Calculated properties

With DFT (PBEsol), we obtain for Ru₂NiCo (R3̄m, #166) a volume per atom of 12 A^3/atom.

Calculations on Ga3YN4 (P3m1) with SevenNet-0+D3(BJ) (machine-learned potential) yield a volume per atom of 13 A^3/atom.

With DFT (PBE), we obtain for zinc-blende ZnSe (F4̄3m, #216) (uniaxial [110] strain of -2.4%) a volume per atom of 23 A^3/atom. Measurements on unstrained ZnSe (F-43m) find a volume of 22.76 Å³/atom (diffraction).

Calculations on chromium thiobromide (Pmmn, #59) (ISPIN = 1) with rev-vdW-DF2 yield a volume per atom of 18 A^3/atom.

With MACE-MPA-0 (machine-learned potential), we obtain for LiNiAl₂ (Fm3̄m, #225) (at 4 GPa) a volume per atom of 12 A^3/atom.

With PET-OMAD-S (machine-learned potential), we obtain for KLaTi₂O₆ (P4/mmm, #123) a volume per atom of 12 A^3/atom.

Calculations on BaSrHf₂O₆ (Cmmm, #65) (uniaxial [100] strain of +0.75%) with DFT (PBEsol) yield a volume per atom of 14 A^3/atom.

With PBE+U, we obtain for Sr₃FeNiO₆ (R3̄c, #167) a volume per atom of 13 A^3/atom.

With DFT (PBE), we obtain for PtAuSi2 (P21/m) a volume per atom of 17 A^3/atom.

With RPBE, we obtain for fcc palladium (uniaxial [111] strain of +1%) a volume per atom of 16 A^3/atom. Experiment gives unstrained Pd (Fm-3m) a volume of 14.75 Å³/atom (diffraction).

With RPBE, we obtain for CaCu5-type LaCo₅ (P6/mmm, #191) a volume per atom of 15 A^3/atom. As measured, LaCo5 (P6/mmm) has a volume of 14.96 Å³/atom (diffraction).

With GFN1-xTB (tight binding), we obtain for 3R-niobium(IV) selenide (under biaxial strain of -3% in the (0001) plane) a volume per atom of 17 A^3/atom. Experimentally, unstrained NbSe2 (R3m) has a volume of 21.62 Å³/atom (diffraction).